Formula & Symmetry & System & experiment & Method & Remark & Result \\
\hline
cesium lithium tungstate & No. 82 & - & - & PBE0 & - & volume per atom 22.3 Å^3/atom \\
OsReO$_6$ & - & nanosheet, biaxial strain ε$_∥$ = +1.6% & - & r2SCAN & - & calculated electronic band gap 0.00 eV \\
KZnSbBr$_2$Cl$_4$ & No. 5 & - & - & r2SCAN+rVV10 & - & E$_f$ -1.38 eV atom⁻¹ \\
zircon lutetium orthovanadate & - & (001) plane strained biaxially by +3% & unstrained LuVO4 (I41/amd): band gap = 3.76 eV (optical absorption) & r2SCAN & - & calculated E$_g$ (direct) 3.333 eV \\
CuAu-ordered Ga$_2$PAs & - & - & - & GFN1-xTB (tight binding) & - & volume per atom 23.2 Å^3/atom \\
HfZrNi2Au & Cmmm & +2% biaxial strain in the (001) plane & - & BEEF-vdW & doubtful & near-Fermi-level density of states (DOS, window half-width ≈ 0.2 eV) 0.678 states/eV per atom \\
Mg$_6$SnO$_8$ & No. 225 & - & - & r2SCAN & - & Hill shear modulus 102.5 GPa; VRH Young's modulus 247.8 GPa; elastic stiffness constant C$_{11}$ 243.9 GPa; elastic stiffness constant C$_{12}$ 90.82 GPa; elastic stiffness constant C$_{44}$ 124.6 GPa \\
VMnFeMg & No. 129 & - & - & r2SCAN & doubtful & net magnetic moment μ 1.06 μ_B/atom \\
ZrV$_3$O$_8$ & No. 8 & - & - & r2SCAN & - & E$_f$ -2.89 eV atom⁻¹ \\
Ir$_4$Zn$_3$Sn & No. 139 & - & - & r2SCAN+rVV10 & - & E$_f$ -0.23 eV atom⁻¹ \\
Ni$_2$AgSb & No. 123 & - & - & PBEsol & - & near-Fermi-level density of states (DOS, window half-width ≈ 0.2 eV) 0.692 states/eV per atom; Fermi velocity averaged over the Fermi surface 4.239 10⁵ m/s; Hill shear modulus 35.60 GPa; VRH Young's modulus 99.07 GPa; elastic stiffness constant C$_{11}$ 228.9 GPa; elastic stiffness constant C$_{12}$ 82.90 GPa \\
BaNb3O8 & C2/m & - & - & LDA & doubtful: it includes the strain energy of another functional's geometry & E$_f$ -2.98 eV atom⁻¹ \\
Y$_2$S$_2$Se & No. 71 & keeping the Bi$_2$S$_2$Se lattice & - & PBEsol & - & compression modulus 36 GPa \\
Co$_6$BSnPb & No. 216 & - & - & SevenNet-l3i5 (machine-learned potential) & - & volume per atom 12.3 Å^3/atom \\
SnHg3Se4 & I-42m & -1% uniaxial strain along [100] & - & PBEsol & - & strain energy per atom 0.118 meV/atom; longitudinal stress in uniaxial tension (+) or compression (−) -0.113 GPa \\
MgHgSe$_2$ & No. 122 & - & - & HSE06 & - & volume per atom 27.8 Å^3/atom \\